DFT results

We ran WC on VRbBr$_3$ (space group P6$_3$/mmc, No. 194) (remark: not the ground state) and found that its largest spin moment on one atom is 2.502 μB. In the lab, it shows an ordered moment of 1.53 μB (for V, neutron diffraction).
When FeRbF$_6$ (space group R-3m, No. 166) (with the lattice vectors of RbRuF$_6$) is calculated with DFT (r2SCAN), the largest spin moment on one atom is 2.413 μB.
When CrSbF$_6$ (space group R-3, No. 148) (with the lattice vectors of MoSbF$_6$) is calculated with PBEsol+SOC, the largest spin moment on one atom is 2.809 μB and the largest orbital moment on one atom, in size is 0.045 μB.
We ran DFT (LDA) on NbFe2Ga (space group Fm-3m) (on the lattice of VFe2Ga) and found that its largest spin moment on one atom is 0.000 μB.
When CrBiF$_6$ (space group R-3, No. 148) is calculated with r2SCAN50, the largest spin moment on one atom is 2.614 μB.
When Bi$_2$TmO$_4$I (space group P4/mmm, No. 123) is calculated with DFT (r2SCAN), the largest spin moment on one atom is 1.927 μB.
When AlRuBa$_2$O$_6$ (space group Fm-3m, No. 225) ([110]–[001] shear strain: +3%) is calculated with v2-sregTM (remark: not the ground state), the largest spin moment on one atom is 1.827 μB.
We ran hybrid DFT (HSE06) on wolframite-type MoNiO$_4$ (uniaxial [100] strain of -1.2%) (remark: not the ground state) and found that its largest spin moment on one atom is 1.744 μB, its energy relative to the unstrained cell is 0.809 meV/atom and its uniaxial stress, positive in tension is -2.027 GPa. When unstrained MoNiO4 (C2/m) is measured, the ordered moment is 1.62 μB (for Ni, 1.5 K, neutron powder diffraction).
We ran MVS on MoMnF$_6$ (space group R-3, No. 148) and found that its largest spin moment on one atom is 4.545 μB.
When Mn$_2$Pb$_2$S$_3$Te (space group Pm, No. 6) is calculated with hybrid DFT (HSE06) (remark: not the ground state), the largest spin moment on one atom is 4.503 μB.
We ran DFT (r2SCAN) on Sr2CoZnO2Se2 (space group P3m1) (-1.5% uniaxial strain along [11-20]) (remark: not the ground state) and found that its largest spin moment on one atom is 2.336 μB, its energy relative to the unstrained cell is 1.229 meV/atom and its uniaxial stress, positive in tension is -1.288 GPa.
When CuGeF6 (space group P-1) (-1.5% biaxial strain in the (001) plane) is calculated with r2SCAN+rVV10, the largest spin moment on one atom is 0.822 μB.